First-principles data

Nb2MoSe6 (C2/m) by r²SCAN+D3(BJ) => E$_{form}$ -0.84 eV/atom
AgCuBrI (P3m1) by r²SCAN (remark: without LO-TO splitting) => highest phonon wavenumber at q = 0 (without LO–TO splitting) 153 1/cm
In$_{3}$Se$_{2}$S (P3m1), at 3 GPa by HSE06+D3(BJ) => mean atomic volume 25.3 Å³/atom
C$_{20}$H$_{20}$F$_{6}$O$_{4}$PS$_{12}$ (P-1) by vdW-DF2 => density of states within about 0.4 eV of the Fermi energy 0.074 states/eV per atom
AgAlSiO4 (I-4) by HSEsol => calculated lowest direct band-gap energy E$_{dir}$ 4.454 eV
Mo$_{2}$TiSiC$_{4}$ (P3m1) by HSE => mean atomic volume 12.0 Å³/atom
Ti$_{2}$CoMg intermetallic (F-43m) by PBEsol+DMFT => largest paramagnetic-state d-shell local moment at long times 0.878 μB, max. instantaneous d moment 1.869 μB, quasiparticle mass renormalization 1.621
Ca$_{2}$CdZnSe$_{4}$ (calcium cadmium zinc selenide) (Amm2) by MS2 (remark: doubtful: it includes the strain energy of another functional's geometry) => energy per atom referenced to the I-42m atomic arrangement 10.24 meV/atom
Sr$_{2}$FeCuO$_{4}$ (strontium iron copper oxide) (C2/m), at 4.5 GPa by r²SCAN+rVV10 => calculated band gap 0.81 eV
Nb$_{2}$Mn$_{3}$Al intermetallic (P4/mmm), using the V$_{2}$Mn$_{3}$Al cell parameters by GGA-PBEsol => magnetic moment per atom 0.18 μB/atom
ZrVS$_{3}$Se (Pm), -0.75% strain applied along the [010] axis by vdW-DF => magnetic moment per atom 0.17 μB/atom
CSi$_{5}$ (P3m1) by LDA => calculated band gap 0.00 eV
BaYbCu$_{2}$Se$_{2}$F$_{2}$ (P4mm) by HSE (remark: doubtful: the pseudopotential, basis or grid may have caused an error; 4f levels left out) => calculated lowest direct band-gap energy E$_{dir}$ 2.448 eV
Zr3PtNiCuAl3 (P-6) by r²SCAN => E$_{form}$ -0.78 eV/atom
Ti7NbS8 (P-6m2) by r²SCAN => mean atomic volume 15.0 Å³/atom
Ba4AgAuO6 (Cmcm), at 20 GPa by M08-SO => calculated lowest direct band-gap energy E$_{dir}$ 5.432 eV
CuGaTi$_{2}$O$_{6}$ (copper gallium titanium oxide) (R3), ε$_{biax}$ = -2.4% in the (10-10) plane by MACE-MPA-0 (machine-learned potential) => mean atomic volume 10.3 Å³/atom
C$_{4}$H$_{8}$N$_{10}$O$_{8}$ (P-1) by r²SCAN+D3(BJ) (remark: doubtful) => m$_{h}$* (harmonic average over directions) 6.781 m0
Ge$_{6}$SiC (P3m1) by GFN1-xTB (tight binding) => mean atomic volume 21.2 Å³/atom
Ca$_{3}$PbSe$_{4}$ (calcium lead selenide) (P4/mmm) by MACE-MPA-0 (machine-learned potential) => lowest optical phonon frequency at Γ (imaginary shown as negative) 38.23 1/cm
Pd$_{4}$Ge (palladium germanide) (P4/nbm) by r²SCAN => R(589 nm) 58.08 %, n at 589 nm 2.209, 589 nm extinction coefficient 3.284, n at 193 nm 1.262, 193 nm extinction coefficient 1.585
epsilon-Ti$_{2}$N (P4$_{2}$/mnm) by LDA => density of states within about 0.2 eV of the Fermi energy 0.502 states/eV per atom
Mg$_{3}$P$_{2}$O$_{8}$ (Cmce), ε$_{biax}$ = -2% in the (001) plane by GGA-PBEsol => mean atomic volume 9.6 Å³/atom; vs experiment: unstrained Mg3P2O8 (P21/c): volume = 10.99 Å³/atom (diffraction)
Cu$_{2}$TiN$_{2}$ (copper titanium nitride) (P-3m1) by WC (remark: doubtful: it includes the strain energy of another functional's geometry) => E$_{form}$ -0.45 eV/atom
IrRhSi$_{2}$ (iridium rhodium silicide) (P2$_{1}$/m), (010) in-plane biaxial strain of +1%, no out-of-plane cell relaxation by SCAN (remark: doubtful: the average over energy may be far from the value at the Fermi level itself, and can even change the other way) => density of states within about 0.2 eV of the Fermi energy 0.320 states/eV per atom
antiperovskite Ba$_{3}$SnO by GGA-PBEsol (remark: without LO-TO splitting) => highest phonon wavenumber at q = 0 (without LO–TO splitting) 165 1/cm
Li$_{2}$Ta$_{2}$Se$_{3}$S (P3m1) by GGA-PBEsol => elastic tensor component C$_{13}$ 40.95 GPa, elastic tensor component C$_{33}$ 116.8 GPa, elastic tensor component C$_{44}$ 48.09 GPa, Poisson's ratio (Hill) 0.217, longitudinal acoustic velocity (polycrystalline average) 4.413 km/s, transverse sound velocity v$_{t}$ of the polycrystalline aggregate 2.653 km/s
In$_{2}$Al$_{2}$P$_{3}$Sb (R3m) by HSE (remark: doubtful: it includes the strain energy of another functional's geometry) => E$_{form}$ -0.36 eV/atom
CaCu$_{2}$O$_{3}$ (calcium copper oxide) (Cmmm) by PBEsol+DMFT => largest paramagnetic-state d-shell local moment at long times 0.788 μB, max. instantaneous d moment 0.917 μB
Ge$_{2}$Si (I4/mmm), I4/mmm symmetry prior to optimization by GGA-PBEsol => mean atomic volume 19.1 Å³/atom
Y$_{2}$SeO$_{6}$ (I-42m), ε$_{biax}$ = -2% in the (110) plane by r²SCAN => calculated lowest direct band-gap energy E$_{dir}$ 4.411 eV
CsRbMgFeH$_{6}$ (P3m1) by r²SCAN => bulk elastic modulus 23 GPa